{"formula": "p-chloranil (C6Cl4O2)", "case": "+4.5% biaxial strain in the (001) plane", "xc": "r2SCAN+D3(BJ)", "calculated smallest direct gap [eV]": 1.674}
{"formula": "disodium selenide", "sg": "P63/mmc", "xc": "HSE06", "calculated smallest direct gap [eV]": 2.047}
{"formula": "Zr2MnCu", "sg": "Immm", "case": "+3% biaxial strain in the (001) plane", "xc": "LDA", "density of states within about 0.4 eV of the Fermi level [states/eV per atom]": 0.989}
{"formula": "TaSc2N3O", "sg": "Immm", "xc": "HISS", "lowest optical phonon at the zone centre (negative if imaginary) [cm⁻¹]": -275.8}
{"formula": "Al4GaN5", "sg": "Imm2", "xc": "LAK", "energy of formation [eV/atom]": -1.41}
{"formula": "PdK2F3Cl", "sg": "Amm2", "xc": "PBEsol", "volume [Å³/atom]": 19.6}
{"formula": "VPtSe3Te", "sg": "Cm", "case": "+3% biaxial strain in the (100) plane, other dimensions held", "xc": "rev-vdW-DF2", "net moment [μB/atom]": 0.16}
{"formula": "ScNiBi2", "sg": "P4/nmm", "xc": "vdW-DF-cx", "calculated band gap [eV]": 0.00}
{"formula": "Ag5Ba", "sg": "P6/mmm", "xc": "PBEsol", "density of states within about 0.2 eV of the Fermi level [states/eV per atom]": 0.488}
{"formula": "TaYN2O", "sg": "Fmmm", "expt.": "TaYN2O (alloy, Pnma): band gap = 2.1 eV (diffuse reflectance)", "xc": "SCAN", "calculated smallest direct gap [eV]": 1.385}
{"formula": "PbFeCu", "sg": "P4/nmm", "xc": "PET-OMat-S (machine-learned potential)", "lowest optical phonon at the zone centre (negative if imaginary) [cm⁻¹]": 59.62}
{"formula": "A15 V3Pt", "sg": "Pm-3n", "case": "-1% uniaxial strain along [111]", "expt.": "unstrained V3Pt (Pm-3n): volume = 13.95 Å³/atom (diffraction)", "xc": "MEAM (force field)", "volume [Å³/atom]": 14.0}
{"formula": "Al2RuTi", "sg": "F-43m", "case": "+1.5% biaxial strain in the (111) plane", "xc": "GW (G₀W₀@HSE06)", "calculated band gap [eV]": 0.45}
{"formula": "TlZn2Y", "sg": "Cmcm", "xc": "LDA", "density of states within about 0.2 eV of the Fermi level [states/eV per atom]": 0.376}
{"formula": "MoIr2Co", "sg": "Cmcm", "xc": "PBEsol", "energy of formation [eV/atom]": -0.27}
{"formula": "low-temperature monoclinic barium bismuth oxide", "sg": "P21/c", "case": "+1% biaxial strain in the (001) plane", "expt.": "unstrained BaBiO3 (P21/c): volume = 16.36 Å³/atom (diffraction)", "xc": "PET-OMAD-S (machine-learned potential)", "volume [Å³/atom]": 16.6}